With PBEsol, we obtain for MgCdZnS3 (magnesium cadmium zinc sulfide) (R3m) (+1% uniaxial strain along [11-20]) a computed band gap of 1.68 eV. With SevenNet-l3i5 (machine-learned potential), we obtain for intermetallic Ca3AgSn2 (P4/mmm) a cell volume per atom of 27.7 Å³ per atom. With r²SCAN+D3(BJ)-ATM, we obtain for Cu2Al2TeSeS2 (P1) a cell volume per atom of 20.9 Å³ per atom. Calculations on ZnMoN2 (zinc molybdenum nitride) (P63mc) (+1% biaxial strain in the (10-10) plane) with LDA yield a computed band gap of 0.00 eV. With r2SCAN, we obtain for HfZrB4 (hafnium zirconium boride) (P6/mmm) (on the lattice of HfTaB4) an avg. NN distance rNN of 2.021 Å and a Zr-site bond length averaged over the 12 nearest neighbours of 2.487 Å. With PBEsol, we obtain for AgAsF4 (P4/mmm) a cell volume per atom of 12.9 Å³ per atom. With B3PW91, we obtain for Cu2MgGeSe4 (I-42m) a computed band gap of 1.51 eV. With r2SCAN, we obtain for CdHg3TeSe3 (Cm) a Γ-point frequency of the computational cell's topmost phonon branch of 178.1 cm-1 and an excess enthalpy over a mechanical mixture of I-42m CdHg3Se4 and I-42m CdHg3Te4 of 6.131 meV atom⁻¹. Experimentally, unstrained Cu3PSe4 (Pmn21) has a band gap of 1.35 eV (optical band gap). With HSE06, we obtain for Cu3PSe4 (P-43m) (-1% biaxial strain in the (001) plane) (remark: doubtful) a computed minimum direct energy gap of 0.674 eV. With PBEsol, we obtain for SrPtP (strontium platinum phosphide) (P-6m2) a lowest zone-center optical phonon frequency (negative if imaginary) of 107.0 cm-1. With RS-DDH+SOC, we obtain for Ca2K2IBr5 (P1) a computed band gap of 6.67 eV. Calculations on A15 Cr3Si (-1.2% biaxial strain in the (001) plane) with revTPSS yield a density of electronic states g(E) within roughly 0.2 eV on either side of the Fermi level of 0.649 states/eV per atom, a strain energy of 6.261 meV atom⁻¹ and a half-trace of the in-plane stress tensor (compression negative) of -7.603 GPa. Calculations on intermetallic RuNi2Al3 (P4/mmm) with r²SCAN+rVV10+SOC yield a density of electronic states g(E) within roughly 0.2 eV on either side of the Fermi level of 0.334 states/eV per atom. Calculations on KNaCuAs (Ama2) with PET-OMat-S (machine-learned potential) yield a transverse wave speed cT in a polycrystalline solid of 1.737 km s⁻¹ and a θD from the mean sound velocity of 197.8 K. Calculations on K2SbBr5 (C2) with PBEsol yield a formation energy of -1.30 eV per atom. Calculations on ZrCoNiSi2 (zirconium cobalt nickel silicide) (I-4m2) with PBEsol yield an incompressibility of 179 GPa. With OFR2, we obtain for Ga3Al4N7 (gallium aluminum nitride) (R3m) a computed band gap of 2.64 eV. Calculations on Tl2AlH5 (thallium aluminum hydride) (P4/mmm) with LDA yield a second-order elastic constant C33 of 75.59 GPa, a second-order elastic constant C44 of 15.23 GPa, a νH of 0.303, a longitudinal wave speed cL in a polycrystal of 2.757 km s⁻¹, a transverse wave speed cT in a polycrystalline solid of 1.465 km s⁻¹ and a θD from the mean sound velocity of 201.8 K. With HSE06, we obtain for BeTe (beryllium telluride) (P42/mnm) a median optical transition energy of 6.006 eV. With PET-OMAD-S (machine-learned potential), we obtain for Ga4InPAs4 (Cm) a transverse wave speed cT in a polycrystalline solid of 2.580 km s⁻¹ and a θD from the mean sound velocity of 299.8 K. With r2SCAN, we obtain for Ga2BaSe2Te2 (Cccm) a cell length a of 6.581 Å, a b of 11.92 Å, a cell parameter along the c axis of 11.80 Å, a ρ_calc of 4.952 g/cm³ and an avg. NN distance rNN of 2.639 Å. With r²SCAN+SOC, we obtain for Zn2Be4S3Se3 (P3m1) a cell volume per atom of 17.6 Å³ per atom. Experimentally, MgSO4 (Pnma) has a volume of 11.35 Å³/atom (293 K, diffraction). With PET-OMAD-S (machine-learned potential), we obtain for MgSO4 (F-43m) a cell volume per atom of 20.0 Å³ per atom. With r2SCAN, we obtain for intermetallic Sr2Ag3In (Cm) a cell volume per atom of 26.6 Å³ per atom. Calculations on Ca2PtNiGe2 (calcium platinum nickel germanide) (P-4m2) with PBEsol yield a density of electronic states g(E) within roughly 0.2 eV on either side of the Fermi level of 0.719 states/eV per atom, a Hill shear modulus of 29.63 GPa, a Hill-averaged Young's modulus of 77.46 GPa, a second-order elastic constant C11 of 116.8 GPa, a second-order elastic constant C12 of 24.52 GPa and a second-order elastic constant C13 of 56.82 GPa. With HSE12, we obtain for Sc6O (scandium oxide) (P-31m) a computed band gap of 0.00 eV. With HSE06, we obtain for Rb2LiYF6 (rubidium lithium yttrium fluoride) (Fm-3m) a computed minimum direct energy gap of 9.350 eV. With PET-OMat-S (machine-learned potential), we obtain for HgGa2PbBr4 (mercury gallium lead bromide) (C2/m) an incompressibility of 8 GPa. With LDA, we obtain for Ta3MoC4 (tantalum molybdenum carbide) (Pmmm) a formation energy of -0.47 eV per atom. With DSH, we obtain for Li2RbSbBr6 (R-3) (+1.6% biaxial strain in the (0001) plane) a computed band gap of 4.96 eV. Calculations on Mg4LaCd (P4/mmm) with OFR2 yield a formation energy of -0.08 eV per atom. Calculations on intermetallic Ta3NbCo2 (Fmm2) with LDA (VWN) yield a computed band gap of 0.00 eV.